DFT results

Compound & Symmetry & Case & Functional & Remark & E_vac − EF [eV] & observed \\
\hline
Ti5Sb & Cmmm & (100) surface, 12.0 Å film & LDA & - & 3.9 & - \\
tetragonal BaZn2AlGe & No. 107 & (100) surface, 6.7 Å thin film & PBEsol & - & 3.5 & - \\
Hf2Si & - & (10-10)-oriented slab, thickness ≈ 12 Å, Zr substituted for the outermost Hf & HSE06 & - & 3.7 & - \\
orthorhombic La2FeGe4 & No. 38 & (010) surface, 8.7 Å thin film & PBEsol & - & 4.0 & - \\
rhombohedral Nb2CSb & No. 166 & (11-20) surface, 9.8 Å thin film & HSE12s & - & 4.0 & - \\
LaYSbO2 & I4mm & (100) surface, 3.9 Å film & PBEsol & - & 3.9 & - \\
Sb2Te5 & - & neutral Sb vacancy defect in a sheet, calculated in a cell of 35 atoms & HSE06 & - & 4.3 & - \\
Rb3K2AgSb2 & R-3m & (10-10) surface, 8.7 Å film & AM05 & - & 1.2 & - \\
MgAu2Sn & Fm-3m & (110) surface, 4.8 Å film & r²SCAN+SOC & - & 4.2 & - \\
Ca2Pd2Cu & - & (100) film, about 7 Å thick (on the ordered crystal's own axes) & r2SCAN & - & 3.3 & - \\
FeSi2 & P4/mmm & (001) surface, 10.2 Å film & TM & - & 5.5 & FeSi2 (Cmce): work function 4.7 eV (film, ultraviolet photoelectron spectroscopy) \\
WIr & - & (110)-oriented slab, thickness ≈ 8 Å, Pt substituted for the outermost Ir & TASK & - & 4.2 & - \\
hexagonal LuIrSn & No. 189 & (10-10) surface, 6.4 Å thin film & PBEsol & - & 3.7 & - \\
tetragonal Sc5SiTe4 & No. 87 & (100) surface, 18.2 Å thin film & r²SCAN+D3(BJ)-ATM & - & 3.2 & - \\
AgCu2Al & Pmmn & (100) surface, 12.9 Å film & HISS & - & 4.8 & - \\
Ti7Nb3 & - & (100) film, about 13 Å thick (on the ordered crystal's own axes) & HISS & - & 3.8 & - \\
hexagonal Ba3Ca & No. 187 & (11-20) surface, 6.3 Å thin film & WC & doubtful: a label or description may not fit the structure that was computed & 2.3 & - \\
tetragonal Mg2LaPd2 & No. 139 & (100) surface, 10.3 Å thin film & rVV10 & - & 3.7 & - \\
orthorhombic LaZn2In & No. 51 & (001) surface, 23.0 Å thin film & r2SCAN & - & 3.5 & - \\
tetragonal Ti4Nb3 & No. 139 & (110) surface, 6.9 Å thin film & HISS & - & 4.7 & - \\
tetragonal MgSc2Zn & No. 99 & (110) surface, 6.6 Å thin film & HSEsol & - & 3.2 & - \\
tetragonal MgY5Sc4 & No. 123 & (101) surface, 10.2 Å thin film & LDA & - & 3.3 & - \\
tetragonal NbPd & No. 123 & (101) surface, 9.2 Å thin film & r2SCAN & - & 4.6 & - \\
rhombohedral Fe2PtNi & No. 166 & (10-10) surface, 6.8 Å thin film & r2SCAN & - & 4.7 & - \\